Computed values

r²SCAN+SOC predicts that trigonal MgBe5S2Te4 [P3m1] has a volume per atom of 21.4 A^3/atom.

hybrid DFT (HSE06) predicts that alpha-B [R-3m] (+1.5% uniaxial strain along [11-20], other dimensions held) has a computed smallest direct gap of 2.704 eV. Measurements on B (amorphous) find a smallest direct gap of 2.08 eV (298 K, onset of direct absorption, tentative assignment, 0.37 um film, optical absorption).

DFT (r2SCAN) predicts that Y4GePTe2 [P2/m] has a N(E) within ~0.4 eV of EF of 0.273 states/eV per atom and a Γ-point frequency of the computational cell's topmost phonon branch of 274.7 cm^-1.

TPSS gives TiRuAs [P-62m] (remark: doubtful: it includes the strain energy of another functional's geometry) an enthalpy of formation of -0.72 eV per atom.

MACE-MPA-0 (machine-learned potential) predicts that tetragonal PtPd2Al [I4/mcm] has an enthalpy of formation of -0.66 eV per atom.

hybrid DFT (HSE06) predicts that tetragonal Ca2P [I4_1/amd] has a volume per atom of 34.0 A^3/atom.

PET-OMAD-S (machine-learned potential) gives rhombohedral Mg4SnSe2Te3 [R3m] an enthalpy of formation of -0.85 eV per atom.

LDA+U predicts that rhombohedral BeMn3O6 [R3] has a maximum spin magnetic moment on a single atom of 4.576 μB.

hybrid DFT (HSE06) gives cubic LiMgAs [F-43m] a computed bandgap energy of 1.96 eV.

PBE0 gives KAlSe2 [C2] a computed bandgap energy of 4.38 eV.

rSCAN gives rock-salt niobium(IV) carbide [Fm-3m] a volume per atom of 11.2 A^3/atom. Experimentally, it has a volume of 11.16 Å³/atom (diffraction).

CHGNet 0.3.0 (machine-learned potential) predicts that cubic Ba2RuZnO6 [Fm-3m] (uniaxial strain ∥ [111]: -2%) (remark: not the ground state) has a volume per atom of 13.6 A^3/atom.

hybrid DFT (HSE06) predicts that WPt2Ni [I-4m2] has an enthalpy of formation of -0.19 eV per atom.

DFT (PBEsol) predicts that cubic MgTiRhTl [F-43m] has an enthalpy of formation of -0.20 eV per atom.

r²SCAN+rVV10 predicts that monoclinic ordered Sn0.75Ge0.25Se [Pm] (uniaxial strain ∥ [010]: -0.75%) (remark: without LO-TO splitting) has a highest phonon wavenumber at q = 0 (without LO–TO splitting) of 212 cm^-1.

GFN1-xTB (tight binding) predicts that trigonal In6PAs4Sb [P3m1] has a volume per atom of 28.8 A^3/atom.

PET-OMat-S (machine-learned potential) predicts that orthorhombic BePb2S3 [Immm] has a lowest Γ-point phonon frequency excluding acoustic modes (imaginary reported as negative) of -276.0 cm^-1.

r²SCAN+D4+SOC gives CsRbCd2P2 [P4mm] a volume per atom of 28.5 A^3/atom.

MACE-MPA-0 (machine-learned potential) gives monoclinic Sr2TaNbO7 [Cm] an isotropic shear modulus μ (Hill approximation) of 19.90 GPa, a Young's modulus E in the Hill approximation of 54.49 GPa, a Γ-point frequency of the computational cell's topmost phonon branch of 802.8 cm^-1, an energy of mixing ΔE_mix (reference states: Sr2Nb2O7 and Sr2Ta2O7, both in space group C2/m) of 0.197 meV atom⁻¹, a Poisson's ratio from the Hill-averaged bulk and shear moduli of 0.369 and an aggregate compressional wave velocity VP of 4.578 km s⁻¹.

DFT (PBEsol) gives orthorhombic InGa2AlSbAs3 [Amm2] an aggregate compressional wave velocity VP of 4.483 km s⁻¹, a transverse elastic wave velocity in the polycrystal of 2.509 km s⁻¹ and a θD from the mean sound velocity of 282.3 K.

DFT (PBEsol) predicts that monoclinic MgYCuAsP [Cm] has a volume per atom of 19.3 A^3/atom.

DFT (PBEsol) gives TaNbP2 [Pmm2] (-1.5% biaxial strain in the (010) plane) a computed bandgap energy of 0.00 eV.

AM05 gives monoclinic Sc2ZrPdPt2 [C2/c] ((001)-plane biaxial strain: +2%) a N(E) within ~0.4 eV of EF of 0.542 states/eV per atom.

DFT (r2SCAN) predicts that MgHgSi2As4 [I-4] has a volume per atom of 23.7 A^3/atom.